Rh2RuCr in Pmm2 by r²SCAN → mean Bader charge (Cr) 0.89 e, mean Bader charge (Ru) -0.02 e, mean Bader charge (Rh) -0.43 e
Ru3MnSc4 in I4/mmm by r²SCAN → formation energy -0.51 eV/atom
Ir3Ru3W2 in Pm, 99Ru Mössbauer parameters by r²SCAN → mean isomer shift against Ru metal -0.06 mm/s
ZrCaO3 in Pnma by r²SCAN → formation energy -3.54 eV/atom [experiment: formation enthalpy -1776 kJ/mol, or -3.682 eV/atom (powder, 298.15 K, hydrofluoric acid solution calorimetry)]